Calculated properties

Within OFR2, Cu12Sb4S13 (I-43m) is found to have a net magnetization of 0.0 Bohr magnetons per atom.
In experiments on O2Th (Fm-3m), the band gap is 5.75 eV. Within r2SCANh, fluorite O2Th (geometry: r2SCAN) is found to have a calculated lowest direct bandgap of 5.90 eV.
As measured, CdMoO6Te (P-421m) has a band gap of 3.59 eV (tetragonal). Within B3LYP, CdMoO6Te (P-42_1m, tetragonal) (r2SCAN+rVV10 optimized structure) is found to have a calculated lowest direct bandgap of 4.79 eV.
As measured, Mg2Si (Fm-3m) has a band gap of 0.77 eV (antifluorite, 0 K, indirect). Within DD-RSH-CAM, Mg2Si (Fm-3m, cubic) (geometry: r2SCAN) is found to have a calculated E_g of 0.5 eV.
CdSiP2 (I-42d) was studied in BEEF-vdW, where its cell volume per atom equals 22 Å³/atom.
In the lab, Ag8GeS6 (Pna21) shows a formation enthalpy of -287.9 kJ/mol (powder, 298 K, EMF with Ag4RbI5 solid electrolyte). Within rVV10, argyrodite (Ag8GeS6) (remark: it relaxed far from the starting structure) is found to have a formation energy of -0.1 eV atom⁻¹.
In experiments on CsErSe3Zn (Cmcm), a = 4.117, b = 15.816, c = 10.857 Å (153 K, diffraction, on the paper's own axes). CsErSe3Zn (Cmcm, orthorhombic) was studied in BLYP, where its a equals 4.256 Å, its length of lattice vector b equals 16.699 Å and its c-axis lattice parameter equals 11.180 Å.
Within r2SCAN+U+rVV10, with HSE06's ε∞, orthorhombic CuGeO3 (Pmma, orthorhombic) is found to have a static dielectric constant ε_0 of 7.